Simulation summary

Crystal	Space group	System	experimental value	Method	Result
Cd2AsCl	R3m, rhombohedral	-	-	DFT-r2SCAN	lattice constant a 4.452 Å; lattice constant c 20.68 Å; density 4.703 g/cm³; mean distance to the nearest neighbour 2.609 Å
B-type Y2O3	-	+1.5% biaxial strain in the (010) plane	Y2O3 (C2/m): a = 13.892, b = 3.494, c = 8.614 Å (synchrotron powder XRD, on the paper's own axes); unstrained Y2O3 (monoclinic, C2/m): density = 5.41 g/cm³ (theoretical (X-ray) density)	DFT-r2SCAN	lattice constant a 14.16 Å; lattice constant b 3.450 Å; lattice constant c 8.744 Å; density 5.351 g/cm³; mean distance to the nearest neighbour 2.245 Å; shortest distance from Y to its first shell of neighbours 2.208 Å
TiIr2Ga	I4/mmm, tetragonal	-	-	DFT-r2SCAN	lattice constant a 4.078 Å; lattice constant c 6.883 Å; density 14.57 g/cm³; mean distance to the nearest neighbour 2.668 Å; shortest distance from Ti to its first shell of neighbours 2.668 Å; longest distance from Ti to its first shell of neighbours 2.884 Å
CoNi12Cu3	P4/mmm, tetragonal	-	-	DFT-r2SCAN	lattice constant a 3.495 Å; lattice constant c 13.96 Å; density 9.289 g/cm³; mean distance to the nearest neighbour 2.462 Å
Ag4Cd2SiGeS8	Pm, monoclinic	-2% biaxial strain in the (001) plane	-	DFT-HSE06	lattice constant a 6.501 Å; lattice constant b 7.610 Å; lattice constant c 7.260 Å; density 4.686 g/cm³; mean distance to the nearest neighbour 2.304 Å; shortest distance from Si to its first shell of neighbours 2.120 Å
Sn3GeO8	Immm, orthorhombic	-2.4% biaxial strain in the (001) plane	-	DFT-HSE06	lattice constant a 6.075 Å; lattice constant b 6.448 Å; lattice constant c 6.679 Å; density 7.067 g/cm³; mean distance to the nearest neighbour 1.925 Å; shortest distance from O to its first shell of neighbours 1.895 Å
Hf2Ti2IrCu	P4/mmm, tetragonal	-2.4% biaxial strain in the (001) plane	-	DFT-r2SCAN	lattice constant a 3.018 Å; lattice constant c 10.91 Å; density 11.83 g/cm³; mean distance to the nearest neighbour 2.749 Å; shortest distance from Ir to its first shell of neighbours 2.682 Å; longest distance from Ir to its first shell of neighbours 2.682 Å
Nb2CoIrNi8	P-4m2, tetragonal	-	-	DFT-r2SCAN	lattice constant a 4.661 Å; lattice constant c 6.588 Å; density 10.52 g/cm³; mean distance to the nearest neighbour 2.446 Å
antiperovskite Ca3SnO	Pm-3m, cubic	-1.5% uniaxial strain along [111]	unstrained Ca3SnO (Pm-3m): a = 4.834 Å (diffraction)	DFT-HSE06	lattice constant a 4.815 Å; density 3.792 g/cm³; mean distance to the nearest neighbour 2.603 Å; shortest distance from Sn to its first shell of neighbours 3.385 Å; longest distance from Sn to its first shell of neighbours 3.424 Å; mean transverse strain 0.217 %
RuGaCl6	R-3, rhombohedral	-1.5% biaxial strain in the (0001) plane	-	DFT-HSE06	lattice constant a 5.932 Å; lattice constant c 16.21 Å; density 3.867 g/cm³; mean distance to the nearest neighbour 2.366 Å; shortest distance from Ga to its first shell of neighbours 2.388 Å; longest distance from Ga to its first shell of neighbours 2.388 Å
W3MoS8	Imm2, orthorhombic	-1% biaxial strain in the (010) plane	-	r²SCAN+D3(BJ)	lattice constant a 3.138 Å; lattice constant b 24.84 Å; lattice constant c 5.435 Å; density 7.087 g/cm³; mean distance to the nearest neighbour 2.396 Å; shortest distance from W to its first shell of neighbours 2.391 Å
hcp Ru	P63/mmc, hexagonal	-	a = 2.705, c = 4.281 Å (hcp (A3), 293 K), density = 12.1 g/cm³ (hcp)	DFT-r2SCAN	lattice constant a 2.709 Å; lattice constant c 4.264 Å; density 12.39 g/cm³; mean distance to the nearest neighbour 2.644 Å; shortest distance from Ru to its first shell of neighbours 2.644 Å; longest distance from Ru to its first shell of neighbours 2.709 Å
Pt6Cu8SnPb	P-1, triclinic	-1% biaxial strain in the (001) plane	-	DFT-r2SCAN	lattice constant a 4.632 Å; lattice constant b 7.118 Å; lattice constant c 7.347 Å; density 14.64 g/cm³; mean distance to the nearest neighbour 2.614 Å; shortest distance from Pt to its first shell of neighbours 2.558 Å
TaNi4Al5	P4/mmm, tetragonal	+1.5% biaxial strain in the (001) plane	-	DFT-r2SCAN	lattice constant a 2.908 Å; lattice constant c 15.16 Å; density 7.133 g/cm³; mean distance to the nearest neighbour 2.520 Å; shortest distance from Ni to its first shell of neighbours 2.474 Å; longest distance from Ni to its first shell of neighbours 2.494 Å
SrB2S4	R-3, rhombohedral	+2% biaxial strain in the (0001) plane	unstrained SrB2S4 (R-3): a = 8.605, c = 21.542 Å (diffraction)	DFT-HSE06	lattice constant a 8.838 Å; lattice constant c 21.88 Å; density 2.398 g/cm³; mean distance to the nearest neighbour 1.990 Å; shortest distance from B to its first shell of neighbours 1.793 Å; longest distance from B to its first shell of neighbours 1.813 Å
CrSCl	Pmmn	-1% biaxial strain in the (001) plane	-	rev-vdW-DF2	lattice constant a 3.392 Å; lattice constant b 4.681 Å; lattice constant c 7.409 Å; density 3.373 g/cm³; mean distance to the nearest neighbour 2.359 Å; shortest distance from Cl to its first shell of neighbours 2.355 Å